{"formula": "hexagonal LaPdSi", "sg": "P-6m2, no. 187", "xc": "AM05", "theoretical E_gap [eV]": 0.00}
{"formula": "InAl2NP2", "sg": "Imm2", "xc": "MN15", "theoretical E_gap [eV]": 3.16}
{"formula": "trigonal InAl5P4Bi2", "sg": "P3m1, no. 156", "xc": "DFT (PBEsol)", "theoretical E_gap [eV]": 0.00}
{"formula": "Rb2HfCl6", "sg": "R-3", "xc": "DFT (PBEsol)", "theoretical E_gap [eV]": 4.03}
{"formula": "tetragonal PtRh2", "sg": "I4/mmm, no. 139", "xc": "HSE06 hybrid DFT", "theoretical E_gap [eV]": 0.00}
{"formula": "monoclinic InB3N4", "sg": "Cm, no. 8", "xc": "HISS", "theoretical E_gap [eV]": 2.95}
{"formula": "tetragonal MgCdZn2S4", "sg": "P-42m, no. 111", "case": "(001) biaxial strain, ε = +2%", "xc": "DFT (PBEsol)", "theoretical E_gap [eV]": 1.88}
{"formula": "HfSnPtSe6", "sg": "R3", "case": "+2.4% biaxial strain in the (0001) plane", "xc": "r²SCAN+rVV10", "theoretical E_gap [eV]": 0.59}
{"formula": "BeTe", "sg": "F-43m", "xc": "GLLB-SC", "theoretical E_gap [eV]": 3.18, "experiment": "band gap 2.8 eV (indirect)"}
{"formula": "tetragonal Mg2PAt", "sg": "I-42d, no. 122", "xc": "N12-SX", "theoretical E_gap [eV]": 2.60}
{"formula": "monoclinic Al7GaP3As4Sb", "sg": "Pm, no. 6", "xc": "HSE06 hybrid DFT", "theoretical E_gap [eV]": 1.36}
{"formula": "Ga4P3As", "sg": "Pmm2", "xc": "sX-LDA", "theoretical E_gap [eV]": 1.69, "experiment": "GaP0.75As0.25 (alloy, F-43m): band gap 2.12 eV (300 K, indirect, single-crystal epitaxial film, optical measurement)"}
{"formula": "cubic SnF4", "sg": "I-43m, no. 217", "case": "under an applied pressure of 6 GPa", "xc": "PBEsol+D3(BJ)", "theoretical E_gap [eV]": 1.45}
{"formula": "tetragonal NaLiCuPS4", "sg": "I-4, no. 82", "case": "(001) biaxial strain, ε = -0.8%", "xc": "HISS", "theoretical E_gap [eV]": 3.71}
{"formula": "α-Sr2VO4", "sg": "I4/mmm", "case": "+2% biaxial strain in the (001) plane", "xc": "r²SCAN+SOC", "theoretical E_gap [eV]": 0.00, "experiment": "Sr2VO4 (I4/mmm): band gap 0.2 eV (film, optical conductivity)"}
{"formula": "tetragonal CaFe2Si2", "sg": "I4/mmm, no. 139", "case": "[100] axis strained uniaxially by -2%", "xc": "TPSS", "theoretical E_gap [eV]": 0.00}
{"formula": "tetragonal AuF", "sg": "I4/mmm, no. 139", "xc": "HSE06 hybrid DFT", "theoretical E_gap [eV]": 0.00}
{"formula": "monoclinic In3AlP2As2", "sg": "C2, no. 5", "xc": "DFT-LDA", "theoretical E_gap [eV]": 0.64}
{"formula": "monoclinic BaSrBiTaO6", "sg": "Cm, no. 8", "xc": "SCAN+rVV10", "theoretical E_gap [eV]": 2.74}
{"formula": "orthorhombic ordered Ta1.5Nb1.5Pt", "sg": "Pmm2, no. 25", "xc": "HSE06 hybrid DFT", "theoretical E_gap [eV]": 0.00}
{"formula": "triclinic LiAgHgSiSe3Te", "sg": "P1, no. 1", "xc": "GW (G0W0 from HSE06)", "theoretical E_gap [eV]": 1.66}
{"formula": "tetragonal ScZr2Al", "sg": "I4/mmm, no. 139", "xc": "HSE06 hybrid DFT", "theoretical E_gap [eV]": 0.00}
{"formula": "Ti3SiGe4", "sg": "Amm2", "case": "on the lattice of Sn3SiGe4", "xc": "N12", "theoretical E_gap [eV]": 0.00}
{"formula": "cubic Ba4Te3O", "sg": "Pm-3m, no. 221", "xc": "HSE06 hybrid DFT", "theoretical E_gap [eV]": 1.87}
{"formula": "tetragonal KAcSn2Se4", "sg": "I4/mmm, no. 139", "xc": "TASK", "theoretical E_gap [eV]": 0.85}
{"formula": "Cd2Zn4Se4STe", "sg": "P1", "xc": "SCAN", "theoretical E_gap [eV]": 1.51}
{"formula": "CdBeSSe", "sg": "Pmn21", "case": "+1.6% biaxial strain in the (001) plane", "xc": "TASK", "theoretical E_gap [eV]": 3.42}
{"formula": "B1 MgSe", "case": "[111] axis strained uniaxially by -4.5%", "xc": "HSE06 hybrid DFT", "theoretical E_gap [eV]": 2.30, "experiment": "unstrained MgSe (zinc blende, F-43m): band gap 4.05 eV (300 K)"}
{"formula": "tetragonal Ba3Hf2O7", "sg": "I4/mmm, no. 139", "case": "(100) biaxial strain, ε_∥ = +1.5%, ε_⊥ = 0", "xc": "evGW0@r²SCAN", "theoretical E_gap [eV]": 5.01}
{"formula": "orthorhombic La2ZrScGe2", "sg": "Immm, no. 71", "case": "under an applied pressure of 4 GPa", "xc": "r²SCAN+D3(BJ)-ATM", "theoretical E_gap [eV]": 0.00}
{"formula": "rhombohedral Sr4Te3", "sg": "R-3m, no. 166", "case": "[11-20] axis strained uniaxially by -2%", "xc": "AM05", "theoretical E_gap [eV]": 0.00}
{"formula": "VPtAl", "sg": "F-43m", "xc": "r2SCAN meta-GGA", "theoretical E_gap [eV]": 0.21}